When 3R-MoSe2 is calculated with GW (G₀W₀@PBEsol), the theoretical VBM–CBM gap is 1.0 eV. Experiment gives MoSe2 (R3m) an optical gap of 1.54 eV (nanostructure, 1 layer, photoluminescence). When orthorhombic MgSiN2 (space group No. 33) (+2.4% uniaxial strain along [010], other dimensions held) is calculated with HSE03, the theoretical minimum direct band gap is 5.455 eV. As measured, MgSiN2 (Pna21) has a smallest direct gap of 6.35 eV (film, optical transmittance). We ran r2SCAN+rVV10 on ZrSe3 (space group No. 11) and found that its theoretical VBM–CBM gap is 0.6 eV. Experimentally, it has an optical gap of 1.2 eV (ZrSe3 type, optical absorption). We ran PBE+D3(BJ) on ReSSe (space group No. 164) (+2% biaxial strain in the (0001) plane) and found that its lattice parameter a is 3.219 Å, its c is 12.23 Å, its ρ is 8.989 g cm⁻³, its mean nearest-neighbour (NN) spacing is 2.434 Å, its distance from selenium to the closest atom in its first coordination shell is 2.576 Å and its first-shell Se bond distance (max.) is 2.576 Å. When Al4PAs3 (space group P3m1) is calculated with DFT (PBE), the formation enthalpy is -0.5 eV atom⁻¹. We ran DFT (PBEsol) on tetragonal perovskite TiBaO3 (at 2 GPa) and found that its lowest Γ-point phonon frequency excluding acoustic modes (imaginary reported as negative) is -95.33 cm^-1, its mean electronic dielectric constant ε_∞ is 6.392, its directionally averaged long-wavelength refractive index is 2.528 and its Δn (n_e − n_o) is -0.102. In experiments on TiBaO3 (P4mm) at ambient pressure, the refractive index is 2.365 (at 546 nm) and the size of the birefringence is 0.064 (single crystal, at 600 nm). In experiments on TiBaO3 (tetragonal perovskite, P4mm) at ambient pressure, the electronic permittivity is 5.3 (single crystal, ellipsometry). When monoclinic YLiO2 (space group No. 14) (-3.6% uniaxial strain along [010], other dimensions held) is calculated with DFT (PBEsol) (remark: doubtful), the harmonic mean of the directional hole effective masses is 1.442 mₑ. When Zn3P2O8 (space group No. 15) is calculated with DFT (PBE) (remark: doubtful), the harmonic mean of the directional hole effective masses is 3.443 mₑ. When HfZrCN (space group No. 160) is calculated with rev-vdW-DF2 (remark: doubtful: it includes the strain energy of another functional's geometry), the formation enthalpy is -1.6 eV atom⁻¹. When CoFeC2O6 (space group No. 148) (-0.8% biaxial strain in the (0001) plane) is calculated with PBE+U, the DOS within ~0.2 eV of E_F is 0.429 states/eV per atom, the DOS spin polarization near E_F is -100 % and the largest local spin magnetic moment μ_spin is 3.653 μ_B. We ran DFT (PBE) on Heusler InCo2Fe (+1% uniaxial strain along [111]) and found that its net magnetization is 1.3 Bohr magnetons per atom. When face-centered cubic Co is calculated with DFT (r2SCAN), the DOS within ~0.2 eV of E_F is 0.649 states/eV per atom, the Fermi velocity averaged over the Fermi surface is 5.396 10⁵ m/s, the DOS spin polarization near E_F is -60.70 % and the largest local spin magnetic moment μ_spin is 1.907 μ_B. When Co (cubic close-packed (fcc), nanocrystalline, Fm-3m) is measured, the ordered moment is 1.8 μB (film, 21.6 nm, for Co, 300 K, SQUID magnetometry). When In2AuSb2 (space group No. 15) is calculated with DFT (PBEsol), the ⟨d⟩ from the In site to its 4 NNs is 2.915 Å. When VTaCSi (space group No. 160) (at 10 GPa) is calculated with SCAN, the theoretical VBM–CBM gap is 0.0 eV. When HfPbS3 (space group No. 62) (-0.5% uniaxial strain along [010]) is calculated with DFT (PBEsol), the volume is 23 Å³/atom. In the lab, unstrained HfPbS3 (Pnma) shows a volume of 23.40 Å³/atom (diffraction). When ordered MoS1.5Se0.5 (space group No. 31) (-1.5% biaxial strain in the (010) plane) is calculated with PET-MAD-S 1.6+D3(BJ) (machine-learned potential), the volume is 18 Å³/atom. When In2GaAl2N5 (space group R3m) is calculated with DFT (PBEsol), the ρ is 5.582 g cm⁻³, the mean nearest-neighbour (NN) spacing is 1.948 Å, the lattice parameter a is 3.276 Å, the c is 40.64 Å and the ⟨d⟩ from the N site to its 4 NNs is 2.019 Å. We ran DFT (r2SCAN) on TaNbCSi (space group No. 160) (at 10 GPa) and found that its lattice parameter a is 3.118 Å, its c is 19.25 Å, its ρ is 9.652 g cm⁻³, its mean nearest-neighbour (NN) spacing is 2.290 Å, its distance from niobium to the closest atom in its first coordination shell is 2.165 Å and its first-shell Nb bond distance (max.) is 2.165 Å. We ran SCAN on Cu4WTi (space group No. 216) and found that its theoretical VBM–CBM gap is 0.0 eV. When SnGeSb2Te5 (space group No. 160) (-3.6% biaxial strain in the (0001) plane) is calculated with rev-vdW-DF2, the energy difference ΔE with respect to the unstrained lattice is 18.29 meV per atom and the half-trace of the in-plane stress tensor (compression negative) is -2.460 GPa. When 2H-WSSe is calculated with LAK (remark: doubtful: it includes the strain energy of another functional's geometry), the formation enthalpy is -0.7 eV atom⁻¹. We ran rev-vdW-DF2 on NiPTe3 (space group No. 12) and found that its DOS within ~0.2 eV of E_F is 0.641 states/eV per atom. When CsO3Cl (space group Pmn21) (+4.5% biaxial strain in the (100) plane, other dimensions held) is calculated with DFT-LDA, the theoretical minimum direct band gap is 4.736 eV. When 4H-Ge (space group P63/mmc) is calculated with DFT (PBE), the volume is 24 Å³/atom. Experiment gives Ge (Fd-3m) a volume of 22.64 Å³/atom (298 K, diffraction).